Simulation summary

With LDA, we obtain for Fe3N (iron nitride) (P6322, No. 182) a V/N of 9 Å³ per atom. In experiments on it, the volume is 10.58 Å³/atom (diffraction). Calculations on KGaSiS4 (I-4, No. 82) with vdW-DF2 yield a lowest q = 0 optical phonon frequency ν_opt (minus sign if imaginary) of 77.92 cm-1.